GaAlB2O5 in P1, no spin
functional: DFT-r2SCAN
volume: 11.6 Å³/atom

Bi8As8O23 in P1
functional: G0W0 with spin-orbit coupling
computed band gap: 2.91 eV

TiCu3 in P63/mmc, (0001) surface
functional: the study of adsorption in HSE06 (starting from r2SCAN's structures)
remark: on one of two sides that nearly tie
adsorption energy of H by HSE06: -0.13 eV
adsorption energy of H less that of OH by HSE06: 0.09 eV

boron monoxide in R-3m, rhombohedral
functional: r2SCAN+D4
formation energy: -1.87 eV/atom

KHf2(AsO4)3 in R-3c, rhombohedral
functional: DFT-HSE06
computed least direct gap: 6.28 eV
computed band gap with spin-orbit coupling: 6.28 eV

Mg4W3Mo2N10H2 in P63/mmc
functional: DD-RSH-CAM
computed band gap by DD-RSH-CAM: 0.98 eV

YbNi4Si in Cmmm, orthorhombic
functional: DFT-PBEsol
shear modulus: 80 GPa
Young's modulus: 207 GPa

Al2S3 in R-3c, (0001) surface
functional: DFT-r2SCAN
ionization potential: 7.31 eV

Ni2PtIrO8 in Cmm2, orthorhombic
functional: DFT-HSE06
remark: the magnetic order is undecided
magnetic moment: 0.00 μB/atom

InBrCl2 in C2/m, monoclinic
functional: DFT-HSE06
computed band gap: 4.20 eV

NaYMnO4 in Pbcm, orthorhombic
functional: DFT-r2SCAN
volume: 11.7 Å³/atom

Nb31CrGe15B in Cm
functional: DFT-r2SCAN
shear modulus: 101 GPa
Young's modulus: 257 GPa

LiBe2GaSe4 in I-4, tetragonal
functional: DFT-r2SCAN
density: 4.32 g/cm³
energy above competing phases: 32 meV/atom
cohesive energy: 3.73 eV/atom

MgAl3GeAsTe2 in P21
functional: DFT-HSE06
volume: 27.2 Å³/atom

HfC3 in P-3, trigonal
functional: DFT-r2SCAN
computed band gap: 0.00 eV

UPt6Sn in P4/mmm
functional: DFT-r2SCAN
density: 18.50 g/cm³
energy above competing phases: 43 meV/atom
cohesive energy: 5.94 eV/atom
states at Fermi level: 0.43 per eV per atom

RbRa27In24OSe19 in Cm, monoclinic, (001) surface
functional: PET-MAD, on structures that it relaxed and DFT didn't
remark: on the Ra2Se side of (001), next to O and Ra
energy of H2's fragments side by side by a learned potential, which relaxed the structures: -0.40 eV

SnGe2 in P-3m1, (10-10) surface
functional: DFT-r2SCAN
surface energy: 0.94 J/m2

AgZnGaTe3 in C2221, orthorhombic
functional: r2SCAN+rVV10
formation energy: -0.37 eV/atom

Ni5AlSi in P4/mmm
functional: DFT-r2SCAN
remark: the magnetic order is undecided
largest atomic moment: 0.08 μB
magnetisation: 0.05 T
size of the spin polarisation at Fermi level: 48 %
lead of parallel spins over the best other order: 1 meV per magnetic atom

W7ReSi4 in P4/mmm, tetragonal, (001) surface
functional: DFT-r2SCAN
remark: on the second side of (001), next to Si
energy of H2O's fragments side by side in r2SCAN: -2.30 eV

Ti18Al5Sn7N9 in Amm2
functional: DFT-r2SCAN
formation energy: -1.12 eV/atom

PbSbF7 in P21/c
functional: DFT-r2SCAN
volume: 15.4 Å³/atom

CuI in Pnma
functional: DFT-r2SCAN
volume: 26.9 Å³/atom
experimental value: CuI (F-43m): volume 27.74 Å³/atom (diffraction)